Computed values

| compound | space group | system | lab value | method | remark | volume per atom [A^3/atom] |
|---|---|---|---|---|---|---|
| hexagonal GaP | - | +1.5% biaxial strain parallel to (0001) | unstrained GaP (F-43m): volume = 20.24 Å³/atom (diffraction) | DFT-LDA | - | 21 |
| rhombohedral TiSiO4 | R3m | - | - | r²SCAN | - | 20 |
| PtCdGa4Bi4 | C222 | at 4.5 GPa | - | GGA-PBEsol | - | 23 |
| trigonal ordered CdS0.5Se0.5 | P3m1 | -4.5% biaxial strain parallel to (0001) | - | GGA-PBE | - | 27 |
| monoclinic PdNi3Ge2Si2 | Pm | - | - | SevenNet-l3i5 (machine-learned potential) | - | 14 |
| tetragonal Pd5B | I4/mmm | uniaxially strained by -1.2% along [110] | - | GGA-PBE | - | 14 |
| monoclinic Ta3VN4O4 | Cm | - | - | GGA-PBEsol | - | 13 |
| rhombohedral GaAlAsSb | R3m | - | - | PET-OMat-S (machine-learned potential) | - | 27 |
| cubic GeS | Fm-3m | - | GeS (Pnma): volume = 20.54 Å³/atom (diffraction) | GGA-PBEsol | - | 19 |
| ZrTaTi2Si4 | Pmmm | at 4 GPa | - | PET-OMat-S (machine-learned potential) | - | 15 |
| trigonal Pt2SnTe6 | P-3m1 | uniaxially strained by -3% along [1-100] | - | PBE+D3(BJ)-ATM | - | 26 |
| monoclinic TaNbO5 | P2_1/m | uniaxially strained by -2.4% along [010] | - | GGA-PBEsol | - | 14 |
| rhombohedral HfNCl | R-3m | - | - | PBE+D3(BJ) | - | 17 |
| epsilon-Ti2N | P42/mnm | -0.8% biaxial strain in the (001) plane | unstrained Ti2N (P42/mnm): volume = 12.37 Å³/atom (diffraction) | MACE-MPA-0 (machine-learned potential) | - | 12 |
| C14 TaCo2 | P6_3/mmc | magnetic moments reversed on every other (11-20) plane | TaCo2 (Fd-3m): volume = 12.59 Å³/atom (diffraction) | GGA-PBE | - | 13 |
| orthorhombic Au2Ga2SeTe3 | Fmm2 | - | - | GGA-PBE | - | 43 |
| RhSb3 | Im-3 | -1.2% biaxial strain in the (001) plane | unstrained RhSb3 (Im-3): volume = 24.59 Å³/atom (diffraction) | MACE-MPA-0 (machine-learned potential) | - | 25 |
| simple cubic Sb | - | - | volume = 31.55 Å³/atom (diffraction) | PET-OMAD-S (machine-learned potential) | - | 29 |
| cubic LiPdGa2 | Fm-3m | at 5 GPa | LiPdGa2 (Fm-3m) at ambient pressure: volume = 13.87 Å³/atom (diffraction) | r²SCAN | - | 14 |
| orthorhombic Fe2PtCo | Pmmm | - | - | GGA-PBE | - | 13 |
| Nb3CrC2 | Cm | - | - | PET-OMat-S (machine-learned potential) | - | 13 |
| rhombohedral HgPtO2 | R-3m | - | - | GGA-PBEsol | doubtful: it relaxed to a cell whose proportions differ from the given one's by over 8% | 14 |
| body-centered tetragonal Sn | I4/mmm | - | volume = 29.51 Å³/atom (diffraction) | GGA-PBEsol | - | 26 |
| rhombohedral Ru2Nb3N5 | R-3m | at 6 GPa | - | GGA-PBE | - | 10 |